At the GGA-PBEsol level, PdPtS2 (Pmm2) shows a unit cell dimension a of 3.474 angstrom, a lattice parameter b of 6.083 angstrom, a c-axis lattice parameter of 6.945 angstrom, a crystal density of 8.272 g/cm3, a mean NN distance of 2.306 angstrom and a minimum atomic pair distance r_min of 2.304 angstrom.

According to DFT-LDA, TiMoW2Fe8 intermetallic (P3m1, no. 156) has a formation energy of -0.24 eV per atom.

According to PBE0@PBE, a (0001) slab of gallium aluminum oxide (GaAlO3) (R-3, no. 148) (4.5 Å thin film) has a calculated direct band gap of 5.156 eV. Measurements on GaAlO3 (alloy, R-3c) find a band gap of 6.45 eV (film, XPS energy-loss onset).

According to GGA-PBE, the (001) surface of ε-FeSi (P213) (4.4 Å film) (remark: doubtful: it includes the strain energy of another functional's geometry) has a surface energy γ of 2.40 J m-2.